cubic BAs (F-43m), +1.6% uniaxial strain along [110]
functional: PBEsol
average volume per atom: 13.7 Å³/atom
experimental value: unstrained BAs (F-43m): volume 13.63 Å³/atom (diffraction)

Ag2B (Fm-3m)
functional: r2SCAN
average volume per atom: 14.6 Å³/atom

VTiN (P4/nmm)
functional: SCAN
average volume per atom: 10.9 Å³/atom

MnPb2TeO6 (Fm-3m)
functional: PBEsol
remark: not the ground state
average volume per atom: 13.0 Å³/atom

Zn2Pb3SeTe4 (R3m)
functional: HSE06
average volume per atom: 37.2 Å³/atom

WZrS2Te2 (P3m1)
functional: rVV10
average volume per atom: 24.5 Å³/atom

La2O3 (Pnma)
functional: SevenNet-0+D3(BJ) (machine-learned potential)
average volume per atom: 15.5 Å³/atom
experimental value: La2O3 (Ia-3): volume 18.62 Å³/atom (diffraction)

ordered Ti0.5Hf0.5VN2 (P3m1)
functional: HSE06
average volume per atom: 11.3 Å³/atom

Al3RhIrMo3 (P3m1)
functional: r²SCAN+rVV10
average volume per atom: 15.5 Å³/atom

Ni2Sc2Ge (Immm), (010) biaxial strain, ε = +1%
functional: PET-OMAD-S (machine-learned potential)
average volume per atom: 15.5 Å³/atom

PdNiMg2 (Fm-3m)
functional: HSE06
average volume per atom: 14.9 Å³/atom

Cd2La3In (P4/mmm)
functional: SevenNet-0 (machine-learned potential)
average volume per atom: 30.8 Å³/atom

V2CAsP (P2/m)
functional: BEEF-vdW
average volume per atom: 12.6 Å³/atom

In4GaAs3Sb2 (R3m), +0.5% biaxial strain in the (11-20) plane
functional: r2SCAN
average volume per atom: 30.2 Å³/atom

ordered Sc0.75In0.25N (I4/mmm), under uniaxial strain of -1% in the [001] direction
functional: PET-OMAD-S (machine-learned potential)
average volume per atom: 11.4 Å³/atom

Ca2SrF6 (P-31m), (0001) biaxial strain, ε = -0.8%
functional: PET-OMat-S (machine-learned potential)
average volume per atom: 17.4 Å³/atom